SrMgF4 (Cmcm)
functional: HSE06 hybrid DFT
calculated E_g: 8.54 eV

monoclinic InN8ScY6 (#10)
functional: evGW0@r²SCAN
calculated E_g: 1.09 eV

monoclinic Fr4Mg2SSe3 (#8)
functional: HSE06 hybrid DFT
calculated E_g: 2.81 eV

In2SbAs (P-4m2), -1% uniaxial strain along [110]
functional: DFT (PBEsol)
calculated E_g: 0.00 eV
lab value: InAs0.50Sb0.50 (alloy, zinc blende, F-43m): band gap = 0.11 eV (film, 5 K, magneto-infrared transmission)

monoclinic NOTa (#12), +0.8% biaxial strain in the (100) plane
functional: r2SCAN meta-GGA
calculated E_g: 2.52 eV
lab value: unstrained NOTa (C2/m): band gap = 2.03 eV (powder, optical)

monoclinic silver tetrachloroaurate (#12), +4.5% uniaxial strain along [001], other dimensions held
functional: evGW0@r²SCAN
calculated E_g: 3.35 eV

Cd4GeSiO8 (P2/m), on the lattice of Cd4SnSiO8
functional: HSE06 hybrid DFT
calculated E_g: 2.04 eV

inverse perovskite strontium lithium hydride (#221)
functional: DFT (PBEsol)
remark: doubtful
calculated E_g: 1.62 eV

rhombohedral potassium niobate (#160), -4.5% biaxial strain in the (11-20) plane
functional: HSE06 hybrid DFT
calculated E_g: 3.54 eV

trirutile Bi2MgO6
functional: DFT-LDA
calculated E_g: 0.00 eV
lab value: band gap = 1.8 eV (approximate, n-type conducting)

trigonal AlC2Ta2Zr3 (#156)
functional: HSE06 hybrid DFT
calculated E_g: 0.00 eV

orthorhombic CdF4H2 (#70)
functional: DFT-LDA
calculated E_g: 4.38 eV

orthorhombic carbon ditelluride (#60)
functional: DSH
calculated E_g: 1.99 eV

tetragonal AlCo4Fe2Si (#129), on the lattice of Fe2Co4AlGa
functional: DFT (PBEsol)
calculated E_g: 0.00 eV

WIr (Cmmm), +3% shear strain between [001] and [100]
functional: MGGAC
calculated E_g: 0.00 eV

pyrochlore scandium disilicate (#227)
functional: r2SCAN meta-GGA
calculated E_g: 4.32 eV

tetragonal CrGa (#129)
functional: DFT (PBEsol)
calculated E_g: 0.00 eV

orthorhombic Cd3Se4Sn (#65)
functional: r2SCAN meta-GGA
calculated E_g: 0.00 eV

Cd2SnZn2Te5 (P1), Cm order with 37% unlike pairs
functional: HSE06 hybrid DFT
remark: doubtful: the cells may differ in a second way, such as a distortion that only some of them made, so their differences needn't come from the stated change
calculated E_g: 1.45 eV

tetragonal PS2 (#102)
functional: HSEsol
calculated E_g: 0.79 eV

monoclinic ClSe2 (#12)
functional: GW (G₀W₀@r²SCAN)
calculated E_g: 1.44 eV

Mg2TiO4 (P-3m1), on the lattice of Mg2SiO4
functional: HSE06 hybrid DFT
calculated E_g: 6.16 eV

rhombohedral Ag3In2Sn3 (#166)
functional: HISS
remark: doubtful: it relaxed to a cell whose proportions differ from the given one's by over 8%
calculated E_g: 0.00 eV

monoclinic S2SeTeTi2 (#6)
functional: OFR2
calculated E_g: 0.00 eV